First-principles data

LDA run on V4GaGeC2 (P-6m2), (11-20) surface, 4.4 Å film finished: N(E) within ~0.2 eV of EF = 0.477 states/eV per atom
HSE06 run on IrAsTe (Pmn21), neutral iridium antisite on the tellurium site, simulation box of 24 atoms finished: calculated largest spacing between adjacent energy levels near the Fermi level = 0.552 eV, calculated HOMO-LUMO energy gap ΔEHL = 0.355 eV, net magnetic moment of the simulation cell (spin only) = 1 Bohr magnetons, maximum site-projected spin moment = 0.597 Bohr magnetons
PBEsol run on HfNbN2(100) surface (Pbcm), 12.2 Å thick film finished: N(E) within ~0.2 eV of EF = 0.460 states/eV per atom
HISS run on YbFe2Ge2(100) surface (I4/mmm), 7.7 Å thick film finished: calculated electronic band gap = 0.00 eV; vs expt.: bulk YbFe2Ge2 (I4/mmm): band gap = 0 eV (a metal, no gap)
BEEF-vdW run on Sc4SSe5 (C2/m), bromine at the selenium position (site 1 of 3), 1 out of 15 finished: N(E) within ~0.4 eV of EF = 0.093 states/eV per atom
HSE06 run on In3GaAl2As2P4 (Cm) finished: E_mix (ref. In3GaAl2As6 and In3GaAl2P6, both Cm) = 0.332 meV per atom
PBEsol run on Ti4V3C3N4 (R3m) finished: ΔEf = -1.21 eV per atom
SevenNet-l3i5 (machine-learned potential) run on SnGe3STe2Se (P1) finished: shear modulus (VRH average) = 12.33 GPa, isotropic Young's modulus in the Voigt–Reuss–Hill (VRH) scheme = 32.40 GPa, highest phonon frequency at q = 0 for the cell used in the calculation = 204.0 1/cm, Voigt-Reuss-Hill Poisson ratio ν_VRH = 0.314, vL (polycrystal) = 2.906 km s⁻¹, polycrystalline transverse sound velocity = 1.514 km s⁻¹
MACE-MPA-0 (machine-learned potential) run on Ga4Al6P5Sb5 (P1), neutral aluminum vacancy (site 4 of 6), relative to the pure elements, supercell of 40 atoms finished: E_form = 1.67 eV
HSE06 run on GdAl2Si2 (P-3m1), yttrium at the gadolinium position, 1 out of 6 finished: substitution energy E_sub = -0.10 eV
LDA run on ZrMo2O8 (P-3m1) finished: calculated largest spacing between adjacent energy levels near the Fermi level = 3.204 eV, calculated HOMO-LUMO energy gap ΔEHL = 3.204 eV
r2SCAN run on Al2GeTe(110) surface (I-42d), 6.3 Å thick film finished: surface energy γ = 0.72 J/m2
MACE-MPA-0 (machine-learned potential) run on NiBiO4 (I41md) (remark: without LO-TO splitting) finished: highest Γ-point phonon frequency = 639 1/cm
r2SCAN run on Cu5Al4 (I4/mmm), palladium at the copper position (next to 4 Al and 8 Cu), 1 out of 15 finished: cell parameter a = 7.883 Å, length of lattice vector c = 3.758 Å, average bond length at the dopant site (12 nearest neighbors) = 2.635 Å, per-atom volume change ΔV/V0 = 0.853 %
r2SCAN run on SrLa5In6 (Immm) finished: ΔEf = -0.62 eV per atom
PBEsol run on SrSnS3 (R-3) finished: bulk modulus = 55 GPa
HSE06 run on HfTi2N3 (P4/nmm), neutral titanium antisite on the hafnium site, relative to the pure elements, supercell of 48 atoms (remark: doubtful: it includes the strain energy of another functional's geometry) finished: E_form = -0.17 eV
r2SCAN+rVV10 run on TaNbCo2Cu2 (Cm), neutral Co-on-Nb antisite (next to 3 Co, 9 Cu, 1 Nb and 3 Ta), 36-atom cell finished: N(E) within ~0.4 eV of EF = 1.033 states/eV per atom
OFR2 run on HfZr2TiTe8 (P2/m), antimony at the tellurium position (next to 1 Ti and 2 Zr), 1 out of 16 (remark: doubtful: it includes the strain energy of another functional's geometry) finished: substitution energy E_sub = 1.26 eV
PBEsol run on CrP (I41md) finished: cell parameter a = 3.009 Å, length of lattice vector c = 10.51 Å, density = 5.790 g/cm^3, mean nearest-neighbor separation = 2.302 Å, shortest interatomic distance d_min = 2.302 Å; vs expt.: CrP (Pnma): density = 5.5 g/cm³ (single crystal, 300 K, electrolytic crystals, specific gravity)
PBEsol run on Y2CuTe, (010) slab, roughly 11 angstroms thick, using the ordered phase's crystallographic axes, outermost tellurium atoms replaced by selenium finished: mean nearest-neighbor separation = 2.804 Å, thickness between the outermost atoms = 8.405 Å, nearest-neighbor distance between a substituted site and the rest of the film = 2.878 Å
r2SCAN0 run on B4PAsSb2 (Pmm2) finished: calculated largest spacing between adjacent energy levels near the Fermi level = 1.664 eV, calculated HOMO-LUMO energy gap ΔEHL = 1.664 eV
HSE03 run on TiV5(100) surface (Cmmm), 6.5 Å thick film finished: N(E) within ~0.2 eV of EF = 1.207 states/eV per atom
WC run on ScSb (P63/mmc), (11-20) surface, 4.1 Å film finished: conduction band minimum below the vacuum level = 4.88 eV